{"compound": "Nb2Mo", "space_group": "Cmcm, orthorhombic", "method": "HSEsol+SOC", "calculated band gap [eV]": 0.00}
{"compound": "Cs2CaCd2Te4", "space_group": "C2/m", "method": "DFT-PBEsol", "remark": "without LO-TO splitting", "highest Γ-point phonon frequency [cm⁻¹]": 189}
{"compound": "Ti3Ga", "space_group": "Pm-3n, cubic", "method": "SG4", "DOS within ~0.2 eV of EF [states/eV per atom]": 1.204}
{"compound": "TiS3", "space_group": "Cmcm, orthorhombic", "method": "r²SCAN+D3(BJ)", "lowest zone-center optical phonon frequency (negative if imaginary) [cm⁻¹]": 70.54}
{"compound": "Ba2Au3Ga", "space_group": "Pmm2", "method": "DFT-r2SCAN", "atomic volume [Å³ per atom]": 28.2}
{"compound": "Cd2LaZn3", "space_group": "P6/mmm", "method": "DFT-r2SCAN", "ρ_calc [g/cc]": 7.561, "mean nearest-neighbor separation [Å]": 2.846, "a [Å]": 5.636, "cell parameter along the c axis [Å]": 4.470, "average distance from the Cd site to its 6 nearest neighbors [Å]": 2.764}
{"compound": "NiIn2", "space_group": "Fm-3m, cubic", "method": "DFT (LDA)", "atomic volume [Å³ per atom]": 18.3}
{"compound": "AlSc2Hf", "space_group": "P4/mmm, tetragonal", "method": "DFT-r2SCAN", "enthalpy of formation [eV atom⁻¹]": -0.24}
{"compound": "L21 ZrPd2Al", "system": "+2% (001) biaxial strain", "method": "DFT-HSE06", "remark": "doubtful: the k-mesh, or the interpolation on it, may be too coarse", "DOS within ~0.2 eV of EF [states/eV per atom]": 0.510}
{"compound": "BaCu2In", "space_group": "R-3m, rhombohedral", "method": "PET-OMat-S (machine-learned potential)", "atomic volume [Å³ per atom]": 25.3}
{"compound": "Mo2S2SeTe", "space_group": "Cm, monoclinic", "system": "+1% (100) biaxial strain", "method": "PET-OMAD-S+D3(BJ) (machine-learned potential)", "atomic volume [Å³ per atom]": 18.5}
{"compound": "Ca2Co2BSi", "space_group": "Immm, orthorhombic", "system": "-3% (100) biaxial strain", "method": "DFT-PBEsol", "lowest zone-center optical phonon frequency (negative if imaginary) [cm⁻¹]": 105.2}
{"compound": "CaBa2Br6", "space_group": "R-3m, rhombohedral", "method": "DFT-HSE06", "calculated lowest direct bandgap [eV]": 5.333}
{"compound": "r-BN", "space_group": "R3m, rhombohedral", "system": "at a pressure of 3 GPa", "method": "DD-r²SCANH", "calculated band gap [eV]": 6.13, "experiment": "BN (3-layer polytype, R3m) at ambient pressure: optical gap 5.95 eV (8 K, micro-photoluminescence)"}
{"compound": "IBr3Cl4", "space_group": "Pm, monoclinic", "method": "rVV10", "remark": "doubtful", "conduction-band effective mass [m_0]": 2.12}
{"compound": "LiNiP", "space_group": "P4/nmm, tetragonal", "system": "constrained to the RhNiP lattice", "method": "WC", "DOS within ~0.2 eV of EF [states/eV per atom]": 0.665}